- La1 Ni2 S4 [I4₁/a, tetragonal], moments aligned ferromagnetically: HSE net magnetization 0.14 μB/atom
- R-diniobium pentoxide, biaxial ε_∥ = -0.75%, (100) plane: r2SCAN+rVV10 computed min. direct gap 3.292 eV [expt.: unstrained Nb2O5 (orthorhombic T-phase, Pbam): band gap 3.42 eV (powder, UV-vis spectroscopy)]
- C3 Ge3 Si4 [Cm, monoclinic], biaxial ε_∥ = +1%, (100) plane: GFN1-xTB (tight binding) V/N 15.7 Å3/atom
- Pd3 Pt3 Zr2 [Pmmm, orthorhombic]: LDA (VWN) computed bandgap 0.00 eV
- Ir3 Ru1 Te8 [R3̄, rhombohedral]: LDA density of states within about 0.4 eV of the Fermi energy 0.627 states/eV per atom
- Be7 Mg1 S5 Se3 [P3m1, trigonal]: r2SCAN+rVV10 V/N 16.3 Å3/atom
- H11 Na2 O8 P1 [Pmn2₁, orthorhombic], +1.5% uniaxial strain parallel to [100]: r2SCAN+D3(BJ) V/N 9.3 Å3/atom [expt.: unstrained H11 Na2 O8 P1 (Pmn21): volume 9.40 Å³/atom (diffraction)]
- Cl5 Mo1 O1 Rb2 [I4mm, tetragonal]: GGA-PBEsol (remark: doubtful) electron band mass 1.68 m_e
- Fe2 O6 Pb1 Zr1 [R32, rhombohedral]: r²SCAN V/N 11.7 Å3/atom
- Cu2SiSe3 [Cc]: M05 computed min. direct gap 2.238 eV
- Co3 Ge2 Ni3 Si2 [Cm, monoclinic]: HSE density of states within about 0.2 eV of the Fermi energy 0.447 states/eV per atom
- L12 TaCo₃, +1.5% uniaxial strain parallel to [111]: vdW-DF2 density of states within about 0.2 eV of the Fermi energy 0.933 states/eV per atom, Fermi velocity averaged over the Fermi surface 2.612 10⁵ m/s
- Cr1 O1 P1 Si1 [Pmc2₁, orthorhombic], ↑↓↑↓ spin order: HSE computed bandgap 0.00 eV
- Fe5 Ge2 [Ibam, orthorhombic]: HSE net magnetization 1.94 μB/atom
- C₆H₅ClN₂ [P1̄, triclinic], 6 GPa: r2SCAN+D3(BJ)-ATM V/N 8.9 Å3/atom [expt.: C6H5ClN2 (P-1) at ambient pressure: volume 12.61 Å³/atom (123 K, diffraction)]
- anti-ReO3 tricopper nitride, biaxial ε_∥ = -1.6%, (110) plane: LC-ωPBE computed bandgap 4.71 eV [expt.: unstrained Cu3N (anti-ReO3, Pm-3m): optical gap 1.92 eV (UV-vis absorption)]
- Ta2 Te3 [C2/m, monoclinic], -0.5% uniaxial strain parallel to [010]: rev-vdW-DF2 density of states within about 0.2 eV of the Fermi energy 0.480 states/eV per atom, elastic strain energy 0.173 meV per atom, longitudinal stress in uniaxial tension (+) or compression (−) -0.364 GPa
- Co2 Cr3 Fe2 [Cm, monoclinic]: r²SCAN density of states within about 0.2 eV of the Fermi energy 0.893 states/eV per atom, spin polarization P close to the Fermi level -5.49 %, maximum site-projected spin moment 2.571 μB
- Sc2Ag2Cu2InGa [P-4m2]: HSE V/N 17.2 Å3/atom
- In3Sc2P5 [R-3m]: MACE-MPA-0 (machine-learned potential) formation enthalpy -0.50 eV atom⁻¹
- carbon bisulfide [P4₂/mnm, tetragonal], 4.5 GPa: DD-r2SCANH computed bandgap 3.55 eV
- TiV3Rh12 [Im-3m]: PET-MAD-S 1.6 (machine-learned potential) aggregate compressional wave velocity V_P 6.136 km s⁻¹, polycrystalline shear wave velocity 3.515 km s⁻¹, Θ_D (elastic) 487.7 K
- Ge4 Pt1 [P3₁21, trigonal]: GGA-PBEsol V/N 17.8 Å3/atom
- C12H4F4Br2O2 [P-1]: PET-MAD-S 1.6+D3(BJ) (machine-learned potential) (remark: without LO-TO splitting) highest Γ-point phonon frequency 3211 cm⁻¹